DFT results

We ran DFT (PBEsol) on an ultrathin sheet of SnO (biaxially strained in plane by +1%) (remark: without LO-TO splitting) and found that its maximum zone-center phonon frequency (no LO-TO splitting) is 514 1/cm.
When ErNbO4 (I-4m2, tetragonal) is calculated with MACE-MPA-0 (machine-learned potential) (remark: without LO-TO splitting), the maximum zone-center phonon frequency (no LO-TO splitting) is 643 1/cm.
When NbTiSi4 (C2/m, monoclinic) is calculated with MACE-MPA-0 (machine-learned potential) (remark: without LO-TO splitting), the maximum zone-center phonon frequency (no LO-TO splitting) is 396 1/cm.
When CdHgSSe (R3m, rhombohedral) ((0001)-plane biaxial strain: -2%) is calculated with PET-MAD-S 1.6 (machine-learned potential) (remark: without LO-TO splitting), the maximum zone-center phonon frequency (no LO-TO splitting) is 261 1/cm.
When GeSi7 (Pm) (-1.2% uniaxial strain along [001]) is calculated with GFN1-xTB (tight binding) (remark: without LO-TO splitting), the maximum zone-center phonon frequency (no LO-TO splitting) is 449 1/cm.
When ordered ZnS0.5Se0.5 (R3m, rhombohedral) is calculated with DFT (PBEsol) (remark: without LO-TO splitting), the maximum zone-center phonon frequency (no LO-TO splitting) is 301 1/cm.
We ran MACE-MPA-0 (machine-learned potential) on Mg3Si2GeN6 (P31m) (remark: without LO-TO splitting) and found that its maximum zone-center phonon frequency (no LO-TO splitting) is 974 1/cm.
We ran EAM (force field) on Fe7Pd (Im-3m, cubic) (remark: without LO-TO splitting) and found that its maximum zone-center phonon frequency (no LO-TO splitting) is 313 1/cm.
When L12 LaPd3 ((001)-plane biaxial strain: -3%) is calculated with DFT (PBE) (remark: without LO-TO splitting), the maximum zone-center phonon frequency (no LO-TO splitting) is 169 1/cm.
When BaZrO3 (cubic perovskite, Pm-3m) at ambient pressure is measured, the highest zone-centre phonon is 516 cm⁻¹ (single crystal, infrared reflectivity with Kramers-Kronig analysis). When cubic BaZrO3 (Pm-3m, cubic) (P = 9 GPa) is calculated with DFT (PBE) (remark: without LO-TO splitting), the maximum zone-center phonon frequency (no LO-TO splitting) is 537 1/cm.
When AlSb (F-43m) at ambient pressure is measured, the highest zone-centre phonon is 319 cm⁻¹ (infrared reststrahlen reflectivity). When cubic AlSb (P = 3 GPa) is calculated with r2SCAN meta-GGA (remark: without LO-TO splitting), the maximum zone-center phonon frequency (no LO-TO splitting) is 332 1/cm.
When Cu2ZnZrS4 (I-4) is calculated with PET-OMat-S (machine-learned potential) (remark: without LO-TO splitting), the maximum zone-center phonon frequency (no LO-TO splitting) is 356 1/cm.
When ordered Hf0.75Ti0.25S2 (I-42m, tetragonal) is calculated with PET-OMAD-S (machine-learned potential) (remark: without LO-TO splitting), the maximum zone-center phonon frequency (no LO-TO splitting) is 403 1/cm.
When ordered ZnS0.5Te0.5 (R3m, rhombohedral) ((0001)-plane biaxial strain: -0.8%) is calculated with DFT (PBEsol) (remark: without LO-TO splitting), the maximum zone-center phonon frequency (no LO-TO splitting) is 299 1/cm.
When In2Si3O9 (P6_3/mcm, hexagonal) is calculated with MACE-MPA-0 (machine-learned potential) (remark: without LO-TO splitting), the maximum zone-center phonon frequency (no LO-TO splitting) is 1048 1/cm.
We ran MACE-MPA-0 (machine-learned potential) on Pb2TiReO6 (Fm-3m) (remark: without LO-TO splitting) and found that its maximum zone-center phonon frequency (no LO-TO splitting) is 660 1/cm.
When ordered Zr0.25Ti1.75N (Amm2, orthorhombic) (-2% uniaxial deformation along [001]) is calculated with DFT (PBE) (remark: without LO-TO splitting), the maximum zone-center phonon frequency (no LO-TO splitting) is 654 1/cm.
When alpha-Ti (P63/mmc) (+1% biaxial strain in the (0001) plane, other dimensions held) is calculated with MEAM (force field) (remark: without LO-TO splitting), the maximum zone-center phonon frequency (no LO-TO splitting) is 210 1/cm.
When Pb2BiTaO6 (P4/mmm, tetragonal) is calculated with DFT (PBEsol) (remark: without LO-TO splitting), the maximum zone-center phonon frequency (no LO-TO splitting) is 722 1/cm.
We ran r2SCAN meta-GGA on Cs2MoCdF6 (Fm-3m, cubic) (remark: doubtful; without LO-TO splitting) and found that its maximum zone-center phonon frequency (no LO-TO splitting) is 476 1/cm.
We ran SevenNet-l3i5+D3(BJ) (machine-learned potential) on Pb2CaI6 (P3m1) (remark: without LO-TO splitting) and found that its maximum zone-center phonon frequency (no LO-TO splitting) is 181 1/cm.
When HgZnSSe (P3m1, trigonal) (+1.6% equibiaxial strain in (0001), other strain components zero) is calculated with DFT (PBEsol) (remark: without LO-TO splitting), the maximum zone-center phonon frequency (no LO-TO splitting) is 298 1/cm.
When PbZnSSe (Pmm2, orthorhombic) is calculated with MACE-MPA-0 (machine-learned potential) (remark: without LO-TO splitting), the maximum zone-center phonon frequency (no LO-TO splitting) is 222 1/cm.
We ran DFT (PBE) on La3Pb (Pm-3m, cubic) (remark: without LO-TO splitting) and found that its maximum zone-center phonon frequency (no LO-TO splitting) is 102 1/cm.
We ran DFT (PBE) on VZr2NbSi4 (Pmmm) (remark: without LO-TO splitting) and found that its maximum zone-center phonon frequency (no LO-TO splitting) is 371 1/cm.
When NaVO2S (P4/mmm) is calculated with PET-OMat-S (machine-learned potential) (remark: without LO-TO splitting), the maximum zone-center phonon frequency (no LO-TO splitting) is 445 1/cm.
We ran DFT (PBEsol) on AlBN2 (P-4m2, tetragonal) ((110)-plane biaxial strain: -1%) (remark: without LO-TO splitting) and found that its maximum zone-center phonon frequency (no LO-TO splitting) is 947 1/cm.
When ScYN2 (C2, monoclinic) is calculated with PET-OMAD-S (machine-learned potential) (remark: without LO-TO splitting), the maximum zone-center phonon frequency (no LO-TO splitting) is 616 1/cm.
We ran DFT (PBEsol) on ordered Sc0.5Al0.5N (P3m1, trigonal) (-2.4% uniaxial deformation along [11-20]) (remark: without LO-TO splitting) and found that its maximum zone-center phonon frequency (no LO-TO splitting) is 673 1/cm.
When Sn (alpha (diamond cubic), Fd-3m) is measured, the highest zone-centre phonon is 196.7 cm⁻¹ (film, 300 K, Raman mapping). When gray tin (Sn) is calculated with RPBE (remark: without LO-TO splitting), the maximum zone-center phonon frequency (no LO-TO splitting) is 169 1/cm.
When CdCl2-type CoCl2 (R-3m) (-1.6% uniaxial strain along [11-20]) is calculated with vdW-DF-C09 (remark: without LO-TO splitting), the maximum zone-center phonon frequency (no LO-TO splitting) is 279 1/cm.
We ran MACE-MPA-0 (machine-learned potential) on Zr2NbSiO8 (Cmmm, orthorhombic) (remark: without LO-TO splitting) and found that its maximum zone-center phonon frequency (no LO-TO splitting) is 735 1/cm.